DFT-PBEsol gives tetragonal NbTiSi (space group I4/mmm, #139) an elastic modulus C$_{33}$ of 349.8 GPa, an elastic modulus C$_{44}$ of 99.47 GPa, a ν$_{VRH}$ of 0.284, a polycrystalline P-wave velocity of 6.963 km/s, a transverse elastic wave velocity in the polycrystal of 3.825 km/s and a θ$_{D}$ from elastic constants of 510.0 K.

PET-OMat-S (machine-learned potential) gives orthorhombic Mn$_{2}$B$_{2}$Si (space group Cmmm, #65) (-2.4% biaxial strain parallel to (001)) (remark: doubtful: it relaxed to a cell whose proportions differ from the given one's by over 8%) a wavenumber of the lowest-lying optical phonon at the Brillouin zone centre (negative if imaginary) of 202.2 cm^-1.

PET-MAD-S 1.6 (machine-learned potential) gives tetragonal yttrium oxytelluride (space group I4/mmm, #139) (P = 10 GPa) an average volume per atom of 17.3 Å³ per atom.

In the lab, unstrained NbRh3 (Pm-3m) shows a volume of 14.43 Å³/atom (diffraction). DFT-PBEsol predicts that cubic NbRh$_{3}$ (space group Pm-3m, #221) (-3% biaxial strain parallel to (110)) has an average volume per atom of 13.7 Å³ per atom.

DFT-PBEsol predicts that trigonal RbCaSbI$_{6}$ (space group P312, #149) has a Voigt–Reuss–Hill shear modulus of 3.07 GPa, a Hill Young's modulus E$_{H}$ of 8.19 GPa, an elastic modulus C$_{11}$ of 18.92 GPa, an elastic modulus C$_{12}$ of 11.11 GPa and an elastic modulus C$_{13}$ of 6.90 GPa.

r²SCAN+rVV10 predicts that rhombohedral FrCoF$_{6}$ (space group R-3, #148) has a heat of formation of -2.12 eV atom⁻¹.

r²SCANh gives orthorhombic LiGaSSe (space group I2$_{1}$2$_{1}$2$_{1}$, #24) (-3% biaxial strain parallel to (010)) an average volume per atom of 20.8 Å³ per atom.

Stillinger-Weber (force field) predicts that rhombohedral Hg$_{4}$Se$_{3}$Te (space group R3m, #160) (remark: without LO-TO splitting) has a highest-frequency Γ mode without LO–TO splitting of 212 cm^-1.